We ran DFT-r2SCAN on Ge3Sn3C2 [Pmm2] and found that its E_f is 0.49 eV per atom.
We ran DFT (LDA) on Rb2SnZn2Te4 [C2/m] (remark: doubtful) and found that its average electron effective mass is 0.38 m0.
When Ag2Li2ZrO4 [C2/m] is calculated with DFT-r2SCAN, the average electron effective mass is 0.46 m0.
When orthorhombic tridymite (SiO2) [C2221] ((001) plane strained biaxially by +1%) is calculated with r2SCAN+rVV10, the calculated lowest direct bandgap is 6.221 eV. Experiment gives unstrained SiO2 (P42/mnm) an optical gap of 8.75 eV (single crystal, 290 K, optical absorption threshold).
When Ca6Pd2SbAu3 [Immm] is calculated with DFT-PBEsol, the mean atomic volume is 22.9 Å^3/atom.
We ran GAM on In2Ga2P3As [Fmm2] and found that its calculated band-gap energy is 0.77 eV.
When Zn3Se2Te [Imm2] is calculated with PET-MAD-S 1.6 (machine-learned potential), the mean atomic volume is 24.6 Å^3/atom.
When the Mo-Al-Ni compound Mo3AlNi2 [P3m1] is calculated with DFT-HSE06, the lowest optical phonon frequency at Γ (imaginary shown as negative) is -67.24 cm-1.